PbBi4Te7 (P-3m1): theory against experiment

Density. Calculations give 7.69 g/cm³ with r2SCAN+rVV10, 7.957 g/cm³ with PBE+D3(BJ), 7.732 g/cm³ with rev-vdW-DF2 and 7.74 g/cm³ with optB86b-vdW. Measurements give 7.91 g/cm³ (trigonal, X-ray density), 7.89 g/cm³ (kochkarite, calculated from X-ray cell) and 7.94 g/cm³ (kochkarite, measured specific gravity, natural mineral).

Lattice constant a. Calculations give 4.424 Å with r2SCAN+D3(BJ), 4.453 Å with rev-vdW-DF2 and 4.416 Å with PBE+D3(BJ). Experiment gives 4.411 Å (trigonal) and 4.455 Å (hexagonal layered, alternating Bi2Te3 and PbBi2Te4 blocks, 300 K, powder XRD).

Electron mass. Calculations give 0.111 m_e with PBE+D3(BJ), 0.26 m_e with r2SCAN+rVV10 and 0.29 m_e with r²SCAN. Experiment gives 0.29 m_e (298 K, effective carrier mass, strongly degenerate n-type, plasma-edge reflectivity).

Band gap. Calculations give 0.28 eV with LDA, 0.71 eV with r2SCAN+rVV10, 0.36 eV with vdW-DF-cx, 0.42 eV with revPBE, 0.77 eV with GLLB-SC, 0.34 eV with rev-vdW-DF2, 0.74 eV with HSE06, 0.55 eV with r²SCAN, 0.37 eV with optB86b-vdW and 0.34 eV with PBE+D3(BJ). Measurements give 0.2 eV.

Lattice constant c. Calculations give 24.21 Å with rev-vdW-DF2, 24.63 Å with r2SCAN+D3(BJ) and 23.93 Å with PBE+D3(BJ). Experiment gives 23.892 Å (kochkarite), 23.876 Å (trigonal, XRD), 23.879 Å (powder, X-ray diffraction) and 24.155 Å (hexagonal layered, alternating Bi2Te3 and PbBi2Te4 blocks, 300 K, powder XRD).

Formation energy. Calculations give -0.256 eV/atom with rev-vdW-DF2, -0.251 eV/atom with optB86b-vdW, -0.256 eV/atom with PBE+D3(BJ), -0.306 eV/atom with r2SCAN+rVV10 and -0.276 eV/atom with the RPA on formation and cohesion (on r2SCAN's orbitals). Measurements give -253 kJ/mol, or -0.2185 eV/atom (formation enthalpy, 298 K) and -223 kJ/mol, or -0.193 eV/atom (formation enthalpy).